First-principles data

Cu2MgSnSe4 (I-42m) / r²SCAN+rVV10 / theoretical energy band gap 0.2 eV
monoclinic Ti8N9 (C2/m) / r2SCAN meta-GGA / volume per atom 10 Å³/atom
trigonal Zr2Mg2C (P-3m1) / r2SCAN meta-GGA / rigidity modulus 44 GPa / E-modulus 110 GPa
tetragonal Sn11Mg4Te16 (P4/mmm) / r²SCAN+rVV10 / theoretical density 6.03 g/cc / E_compound − E_competing phases 53 meV per atom / E_coh per atom 3.17 eV/atom / N(EF) 0.27 per eV per atom
monoclinic WLi4O5 (C2/c) / HSE06 hybrid DFT / theoretical energy band gap 5.2 eV; vs experiment: WLi4O5 (P-1): band gap 4.12 eV (powder, UV-Vis diffuse reflectance)
tetragonal MoScBaKO6 (P4_2/mmc) / r2SCAN meta-GGA / E_form -2.9 eV/atom
triclinic TcSi23O47B (P1) / r2SCAN meta-GGA / E_form -2.9 eV/atom
orthorhombic Ag2Y5Sb2 (Cmce) / r²SCAN+rVV10 / theoretical density 6.16 g/cc / E_compound − E_competing phases 70 meV per atom / E_coh per atom 4.46 eV/atom / N(EF) 0.58 per eV per atom
tetragonal Cu3PS4 (I-42m) / DD-r²SCANH with spin-orbit coupling / DD-r2SCANH minimum direct gap minus fundamental gap 0.16 eV
triclinic C12As4N12F31I (P1), (-111) face / r²SCAN+rVV10 / E_surf 0.1 J m⁻²
AgSbS (Pnma), (201) surface / r²SCAN+rVV10 / E_surf 0.4 J m⁻²
MgBeSiC2 (P3m1) / HSE06+D3 / volume per atom 9 Å³/atom
orthorhombic Pd16Se3 (C222) / r2SCAN meta-GGA / E_form -0.1 eV/atom
orthorhombic BeSiN2 (Pmc2_1) / HSE06 hybrid DFT / min[E_CB2(k) − E_CB1(k)] for k near the CBM (HSE06, up to 5 eV) 0.04 eV
PbLa3Mo6O24 (P1) / r²SCANh / E_form -2.5 eV/atom
V4Fe2Pt3 (I4/mmm) / r2SCAN meta-GGA / E_form -0.4 eV/atom
hexagonal ZnMg2 (P6_3/mmc), (10-10) face / r2SCAN meta-GGA / workfunction 3.6 eV
tetragonal Pd5TaTe (P4/mmm) / DFT (PBEsol) / volume per atom 17 Å³/atom
tetragonal BiInTa8 (I4mm) / r²SCAN+rVV10 / net magnetization 0.0 μB/atom
monoclinic Sc5Te4Se4 (C2/m) / r²SCAN+rVV10 / volume per atom 27 Å³/atom
CaGdGaHfO6 (Pc) / r2SCAN meta-GGA / rigidity modulus 88 GPa / E-modulus 229 GPa
orthorhombic CaLiB10 (Cmmm) / r2SCAN meta-GGA / bulk modulus 148 GPa
monoclinic Sr3RbAsI4 (P2_1/m) / r2SCAN meta-GGA / volume per atom 44 Å³/atom
Eu3GaO (Pm-3m), (110) surface / r2SCAN meta-GGA / E_surf 0.7 J m⁻²
tetragonal ZnNa2SiTe4 (I-42m) / r²SCAN+rVV10 / net magnetization 0.0 μB/atom
ScRe3N6 (Cm) / r2SCAN meta-GGA / volume per atom 12 Å³/atom
rhombohedral Cu3InB2O6 (R-3) / HSE06 hybrid DFT / theoretical minimum direct band gap 2.25 eV / theoretical E_gap with SO coupling 2.22 eV
triclinic YLa3Si4O13 (P-1) / r2SCAN meta-GGA / rigidity modulus 47 GPa / E-modulus 122 GPa
hexagonal BiSr2LiTe (P6_3/mmc) / r²SCAN+rVV10 / net magnetization 0.0 μB/atom
cubic CoMn7 (Im-3m) / r2SCAN meta-GGA / theoretical density 6.58 g/cc / E_compound − E_competing phases 66 meV per atom / E_coh per atom 3.43 eV/atom / N(EF) 0.84 per eV per atom
hexagonal NbRbO2 (P6_3/mmc) / r2SCAN meta-GGA / net magnetization 0.0 μB/atom
FeCr7N8 (P2/m) / HSE06 hybrid DFT / theoretical energy band gap 1.6 eV